{"formula": "hexagonal CrGaP", "sg": "P-62m", "case": "+0.8% [1-100] uniaxial strain", "xc": "MACE-MPA-0 (machine-learned potential)", "ΔE vs. the undeformed cell [meV atom⁻¹]": 0.119, "uniaxial normal stress (compression negative) [GPa]": 0.341}
{"formula": "monoclinic LaLuO6Y2", "sg": "Cm", "case": "(100)-plane biaxial strain: +0.75%", "xc": "DFT (PBE)", "volume [Å³/atom]": 15}
{"formula": "S3Sb2", "case": "atomically thin sheet, strained -1% along both in-plane axes", "xc": "DFT (PBEsol)", "remark": "without LO-TO splitting", "highest Γ-point phonon frequency [cm-1]": 297}
{"formula": "trigonal ordered Ga0.5Al0.5Sb", "sg": "P3m1", "case": "+1.5% [1-100] uniaxial strain", "xc": "GW (G₀W₀@PBE)", "calculated band gap [eV]": 0.7}
{"formula": "trigonal ordered In0.5Al0.5Sb", "sg": "P3m1", "xc": "r2SCAN meta-GGA", "wavenumber of the lowest-lying optical phonon at the Brillouin zone centre (negative if imaginary) [cm-1]": 40.00}
{"formula": "tetragonal CoNiSiSn", "sg": "P4mm", "case": "(001)-plane biaxial strain: -1.5%", "xc": "DFT-LDA", "mean carrier speed at the Fermi energy [10⁵ m/s]": 3.612, "ΔE vs. the undeformed cell [meV atom⁻¹]": 2.272, "half-trace of the in-plane stress tensor (compression negative) [GPa]": -1.690}
{"formula": "NiVBiO6", "sg": "Cc", "xc": "DFT (PBE)", "total magnetic moment per atom [Bohr magnetons per atom]": 0.2}
{"formula": "hcp Li", "sg": "P63/mmc", "xc": "r2SCAN meta-GGA", "remark": "without LO-TO splitting", "highest Γ-point phonon frequency [cm-1]": 324}
{"formula": "chalcopyrite AgGaS2", "case": "initial structure: I-42d", "xc": "HSE06@PBE", "calculated band gap [eV]": 2.0, "experiment": "band gap 2.7 eV"}
{"formula": "rhombohedral As2PbSe2Te2", "sg": "R-3m", "xc": "DFT-LDA", "volume [Å³/atom]": 26}
{"formula": "orthorhombic CoFe6Mn", "sg": "Pmm2", "case": "under 12 GPa", "xc": "DFT (PBE)", "N(E) within ~0.2 eV of EF [states/eV per atom]": 1.205}
{"formula": "α-ThSi2-type LaSi2", "xc": "DFT (PBE)", "N(E) within ~0.2 eV of EF [states/eV per atom]": 0.494}
{"formula": "trigonal In2LaN3", "sg": "P-3m1", "case": "P-3m1 ordering, 33% unlike pairs", "xc": "DFT (PBEsol)", "volume [Å³/atom]": 14}
{"formula": "tetragonal Fe6NiPd", "sg": "P4/mmm", "case": "(001)-plane biaxial strain: -1.5%", "xc": "DFT (PBEsol)", "remark": "doubtful", "N(E) within ~0.2 eV of EF [states/eV per atom]": 0.928}
{"formula": "CsCl-type RuSi", "sg": "Pm-3m", "case": "under +3.6% shear between [001] and [110]", "xc": "DFT (PBEsol)", "remark": "doubtful", "N(E) within ~0.2 eV of EF [states/eV per atom]": 0.111}
{"formula": "hexagonal Ge2Sn", "sg": "P-6m2", "case": "(0001)-plane biaxial strain: +1%", "xc": "DFT (PBE)", "volume [Å³/atom]": 28}
{"formula": "h-O3W", "sg": "P6/mmm", "case": "+0.8% [0001] uniaxial strain", "xc": "DFT (PBEsol)", "ΔE vs. the undeformed cell [meV atom⁻¹]": 1.601, "uniaxial normal stress (compression negative) [GPa]": 4.536}
{"formula": "rhombohedral C2SiW", "sg": "R3m", "xc": "r2SCAN meta-GGA", "N(E) within ~0.2 eV of EF [states/eV per atom]": 0.392, "mean carrier speed at the Fermi energy [10⁵ m/s]": 3.424}
{"formula": "orthorhombic Al3Cu2Pt", "sg": "Fmm2", "xc": "r2SCAN meta-GGA", "volume [Å³/atom]": 14}
{"formula": "rhombohedral Li2NbO6Ta", "sg": "R-3", "case": "-2% [1-100] uniaxial strain", "xc": "DFT (PBEsol)", "ΔE vs. the undeformed cell [meV atom⁻¹]": 3.235, "uniaxial normal stress (compression negative) [GPa]": -4.515}
{"formula": "orthorhombic Li3PS3Se", "sg": "Ama2", "xc": "HSE06 hybrid DFT", "calculated band gap [eV]": 3.5}
{"formula": "monoclinic CoRhRu2", "sg": "P2/m", "xc": "MACE-MPA-0 (machine-learned potential)", "remark": "without LO-TO splitting", "highest Γ-point phonon frequency [cm-1]": 199}
{"formula": "cubic Br4CuNa3", "sg": "P-43m", "xc": "DFT (PBEsol)", "remark": "doubtful: it includes the strain energy of another functional's geometry", "ΔEf [eV per atom]": -1.2}
{"formula": "rock salt NZr", "xc": "DFT-LDA", "volume [Å³/atom]": 12, "experiment": "volume 11.99 Å³/atom (diffraction)"}